{"formula": "NbNS4", "sg": "P-1", "xc": "r²SCAN+rVV10", "average volume per atom [Å³/atom]": 22.5}
{"formula": "CdLiKS2", "sg": "I-4m2", "xc": "HSEsol", "ΔHf [eV atom⁻¹]": -1.15}
{"formula": "BiKF6", "sg": "R-3", "xc": "GGA-PBE", "average volume per atom [Å³/atom]": 25.1, "expt.": "BiKF6 (P-4c2): volume 17.33 Å³/atom (diffraction)"}
{"formula": "SnMnP2", "sg": "I-42d", "xc": "r2SCAN meta-GGA", "magnetic moment per atom [μ_B/atom]": 0.00}